DFT results

Formula; Symmetry; Case; Functional; Remark; Result; lab value
beta-sodium azide; -; biaxially strained by -1.6% in the (0001) plane; HSE06@PBE; -; computed smallest direct gap 5.703 eV; -
MgSrGe; P-6m2; -; GGA-PBEsol; without LO-TO splitting; top optical phonon 289 cm⁻¹; -
Ti2ZrHfN4; P4mm; -; GGA-PBEsol; -; "lowest optical phonon at the zone centre (negative if imaginary) 133.4 cm⁻¹; resistivity from phonons at 300 K (in the basal plane) 25.22 μΩ cm; resistivity from phonons at 300 K (along c) 24.90 μΩ cm; electron-phonon coupling constant λ 1.046; electrons' mean free path at 300 K 3.272 nm"; -
anatase TiO2; I41/amd; at 5 GPa; GGA-PBEsol; without LO-TO splitting; top optical phonon 640 cm⁻¹; TiO2 (anatase, I41/amd) at ambient pressure: highest zone-centre phonon = 639 cm⁻¹ (powder, Raman)
W3Ta; Cmmm; -; LAK; -; "density of states within about 0.2 eV of the Fermi level 0.375 states/eV per atom; mean Fermi velocity 6.935 10⁵ m/s"; -
L10 PdZn; P4/mmm; -; LDA (VWN); -; "density of states within about 0.2 eV of the Fermi level 0.212 states/eV per atom; mean Fermi velocity 10.86 10⁵ m/s"; -
IrO2 (iridium oxide); P42/mnm; biaxially strained by +2.4% in the (001) plane; GGA-PBEsol; -; "lattice constant a 4.579 Å; lattice constant c 3.104 Å; density 11.44 g/cm³; mean distance to the nearest neighbour 1.982 Å; shortest distance from Ir to its first shell of neighbours 1.982 Å; longest distance from Ir to its first shell of neighbours 1.996 Å"; "unstrained IrO2 (rutile, P42/mnm): a = 4.49, c = 3.14 Å; unstrained IrO2 (tetragonal, P42/mnm): density = 11.66 g/cm³"
InB3N4; P-43m; -; r²SCAN; doubtful: it includes the strain energy of another functional's geometry; energy of mixing from BN and InN in the F-43m structure 744.0 meV/atom; -